Compound  Space group  Method  B0 [GPa]  experiment
Fe5ZrSi3  P6_3/m  DFT-r2SCAN  153  -
SrCaCoP2O8  P-1  r²SCAN+U  84  -
Nb3ZrN6  P2_1/m  DFT-r2SCAN  270  -
SnCsSe3  P-1  r²SCAN+rVV10  17  -
Pr3P2  R-3m  r²SCAN+D4  53  -
K4As2Se5  P2_1/c  DFT-r2SCAN  17  -
Ni4CaB  P6/mmm  DFT-r2SCAN  151  -
fluorite-type Al2Cu  Fm-3m  DFT-PBEsol  106  Al2Cu (I4/mcm): bulk modulus = 117 GPa (powder, equation of state fit)
TcTa15Ag16O48  P1  DFT-r2SCAN  185  -
V3SiC2  P63/mmc  DFT-PBEsol  241  -
ReGd2O5  P4/n  DFT-r2SCAN  145  -
RuTeSe  P2_13  r²SCAN+rVV10  137  -
RbCeTe2  R-3m  r²SCAN+rVV10  29  -
Al3Mn  I4/mmm  DFT-r2SCAN  80  -
Bi3SbSe6  P2_1/m  r²SCAN+rVV10  31  -
Sc4HfN4  R-3m  DFT-PBEsol  164  -
Zr4GaSe8  R-3m  r²SCAN+rVV10  29  -
Mn2LaGeN  Cmcm  r²SCAN+rVV10  100  -
GdTeI  Pmmn  DFT-r2SCAN  14  -
Mg6AuIn3  P4/mmm  DFT-r2SCAN  49  -
AlNi3Li2O6  C2  DFT-r2SCAN  167  -
ε-Cu3Sb  Pmmn  DFT-PBEsol  108  -
ZrHf2Ge2  Cmmm  DFT-r2SCAN  138  -
Sr6Mn3FeO14  Amm2  DFT-r2SCAN  149  -